As measured, RbBH4 (Fm-3m) has a formation enthalpy of -246 kJ/mol (298 K). vdW-DF-cx gives cubic RbBH4 [F-43m, No. 216] a formation enthalpy of -0.4 eV/atom.
MS2 predicts that Fe2B2O5 [P-1, No. 2] has a formation enthalpy of -1.8 eV/atom.
Experiment gives NbSbO4 (Pna21) a band gap of 3.1 eV (powder, diffuse reflectance). PBE0 gives NbSbO4 [Pna21] a calculated smallest valence-to-conduction band separation at the same k-point of 4.63 eV.
MS2 gives InCsCl3 [I4/m, No. 87] a unit-cell edge length a of 17.088 Å and a lattice constant c of 11.082 Å.
DFT (PBE) gives ICl [P21/c, No. 14] (remark: it relaxed far from the starting structure) a unit-cell edge length a of 12.352 Å, a b-axis lattice constant of 5.794 Å, a lattice constant c of 11.906 Å and a crystallographic angle β of 110.35 deg.
As measured, PbS (Fm-3m) has a volume of 26.06 Å³/atom (250 K, diffraction). r2SCAN meta-GGA gives rock-salt PbS a volume per atom of 27 Å^3/atom.
Experiment gives LuC2 (I4/mmm) a formation enthalpy of -117 kJ/mol (298 K). optB88-vdW predicts that CaC2-type LuC2 [I4/mmm] has a formation enthalpy of -0.3 eV/atom.
In experiments on CuSiO3·H2O (R-3), the volume is 9.99 Å³/atom (diffraction). B3LYP gives CuSiO3·H2O [R-3] a volume per atom of 10 Å^3/atom.
r2SCAN+D3 predicts that CrBr3 [R-3] (remark: D3 may have made this false; the highest polar mode's) has a TO(Γ) frequency of 305 1/cm.
HSE06 hybrid DFT predicts that P2Se5 [P21/c, No. 14] has a calculated Eg of 2.4 eV.
Experimentally, ZrCl2 (R3m) has a volume of 21.33 Å³/atom (diffraction). revTPSS gives 3R-ZrCl2 [R3m] (remark: it relaxed far from the starting structure) a volume per atom of 27 Å^3/atom.
revTPSS gives YCd4O10B3 [Cm, No. 8] a formation enthalpy of -2.0 eV/atom.
HSE06+D3 predicts that Nb3KO8 [Cmcm, No. 63] has a calculated smallest valence-to-conduction band separation at the same k-point of 4.36 eV.
In experiments on In2EuAs2 (P63/mmc), the volume is 27.42 Å³/atom (90 K, diffraction). r2SCAN0 gives In2EuAs2 [P63/mmc, No. 194] a volume per atom of 28 Å^3/atom.
In the lab, FeTe (P63/mmc) shows a volume of 17.67 Å³/atom (diffraction). r2SCAN0 gives tetragonal FeTe a volume per atom of 30 Å^3/atom.
Experiment gives Li2ZrF6 (P-31m) a = 4.98, c = 4.66 Å (diffraction). PBE0 gives Li2ZrF6 [P-31m] a unit-cell edge length a of 4.989 Å and a lattice constant c of 4.659 Å.